Simulation summary

With RS-DDH, we obtain for monoclinic AuAsO2 (P21/m, no. 11) a calculated bandgap energy of 2.40 eV.
With hybrid DFT (HSE06), we obtain for rhombohedral Cd2InGa3O8 (R-3m, no. 166) (at the lattice parameters of Zn2InGa3O8) a calculated bandgap energy of 3.58 eV.
With DFT (r2SCAN), we obtain for rhombohedral InGa6P7 (R3m, no. 160) (external pressure of 2 GPa) a calculated bandgap energy of 1.49 eV.
With HSE06+D3(BJ), we obtain for orthorhombic CuSiSO2 (Pmc21, no. 26) (remark: doubtful) a calculated bandgap energy of 0.65 eV.
Calculations on Sc2GaAl2N5 (R-3m) (on the lattice of Sc2InAl2N5) with MS2 yield a calculated bandgap energy of 1.03 eV.
Calculations on bcc In with DFT (LDA) yield a calculated bandgap energy of 0.00 eV. Measurements on In (I4/mmm) find a band gap of 0 eV (a metal, no gap).
Calculations on zinc-blende BeSe (-1.2% (111) biaxial strain) with DFT (PBEsol) yield a calculated bandgap energy of 2.37 eV. Measurements on unstrained BeSe (adamantine, F-43m) find a band gap of 4.3 eV (300 K).
Calculations on La2YTi (Pmmm) with hybrid DFT (HSE06) yield a calculated bandgap energy of 0.00 eV.
With DFT (LDA), we obtain for CuCdAs (P63mc) a calculated bandgap energy of 0.00 eV.
With HLE17, we obtain for monoclinic Ag2ZnSiSSe3 (Cm, no. 8) a calculated bandgap energy of 1.30 eV.
Calculations on SnPb2SiO8 (C2/m) with hybrid DFT (HSE06) yield a calculated bandgap energy of 1.58 eV.
With rSCAN, we obtain for tetragonal Rb2ZrCl4Br2 (I4/m, no. 87) a calculated bandgap energy of 3.70 eV. Experimentally, Rb2ZrCl4Br2 (alloy, Fm-3m) has an optical gap of 3.78 eV (optical band gap).
Calculations on PbZnSnTe3 (Imm2) (on the lattice of PbCdSnTe3) with hybrid DFT (HSE06) yield a calculated bandgap energy of 0.00 eV.
With DFT (PBEsol), we obtain for Nb2VIr (Ama2) a calculated bandgap energy of 0.00 eV.
With DFT (PBEsol), we obtain for monoclinic Ga4TeS3Se2 (Cm, no. 8) a calculated bandgap energy of 1.69 eV.
With optB88-vdW, we obtain for cubic NbIrSi (F-43m, no. 216) (at the lattice parameters of NbIrGe) a calculated bandgap energy of 0.49 eV.